Calculated properties

In the lab, MgZnO2 (alloy, P63mc) shows a band gap of 4.5 eV (film).
Q: What does GW (G0W0@PBE) give for MgZnO2 [P3m1]?
A: The theoretical minimum direct energy gap is 3.384 eV.

Task: estimate the GFN1-xTB (tight binding) result for Ge9Si5 [R3m, #160] (+1.6% biaxial strain in the (0001) plane).
Answer: strain energy per atom 5.408 meV/atom and mean in-plane stress σ_∥ (positive = tensile) 2.238 GPa

Task: estimate the DFT (LDA) result for Mn2PBr [P3m1, #156].
Answer: theoretical band gap 0.00 eV

Q: What does PET-OMAD-S (machine-learned potential) give for Sr2BN2I [R-3m]?
A: The bulk elastic modulus is 43 GPa.

Q: What does DFT-r2SCAN give for Hf2PbSrO6 [P4/mmm, #123] (remark: doubtful)?
A: The hole conductivity effective mass (directional harmonic mean) is 1.495 m₀.

Task: estimate the HSE06@PBE result for ordered Ge0.5Si0.5O2 [I-4, #82] (+2.25% biaxial strain in the (001) plane, other dimensions held).
Answer: theoretical band gap 6.41 eV

Q: What does r2SCAN+rVV10 give for IrRu [P-6m2, #187] (-3% biaxial strain in the (0001) plane, other dimensions held)?
A: The theoretical band gap is 0.00 eV.

Q: What does HSE06@PBE give for ordered W0.5Mo0.5O3 [P4/nmm, #129]?
A: The theoretical band gap is 1.81 eV.

Task: estimate the DFT-PBEsol result for HgGeO3 [R32, #155] (at 6 GPa) (remark: doubtful).
Answer: electronic DOS in a window of about ±0.2 eV centered on the Fermi energy 0.030 states/eV per atom

Q: What does vdW-DF2 give for CuAuSb [P4/nmm, #129] (remark: doubtful: it includes the strain energy of another functional's geometry)?
A: The E_form is 0.37 eV/atom.

Q: What does SevenNet-l3i5+D3(BJ) (machine-learned potential) give for a sheet of ZrSSe (+2% biaxial strain in its plane)?
A: The lowest optical-branch frequency at the BZ center (negative for an imaginary mode) is 115.8 cm⁻¹.

Task: estimate the Stillinger-Weber (force field) result for Zn5S4Se [R3m].
Answer: lowest optical-branch frequency at the BZ center (negative for an imaginary mode) 46.81 cm⁻¹

Task: estimate the GW (G0W0@PBE) result for ordered Mg0.5Zn0.5Te [P-4m2, #115] (+3% biaxial strain in the (001) plane).
Answer: theoretical band gap 2.31 eV

Task: estimate the DFT-PBE result for tantala [Pmm2, #25] (-2% biaxial strain in the (001) plane).
Answer: average electron effective mass 0.59 m₀

Task: estimate the DFT-PBEsol result for CaCoCO2 [P4/mmm] (remark: doubtful: it includes the strain energy of another functional's geometry).
Answer: E_form -0.75 eV/atom

Q: What does PBE+U give for a freestanding sheet of cobalt(II) chloride (+0.5% uniaxial strain in its plane, at right angles to a shortest lattice vector)?
A: The total magnetic moment per atom is 1.00 μ_B/atom.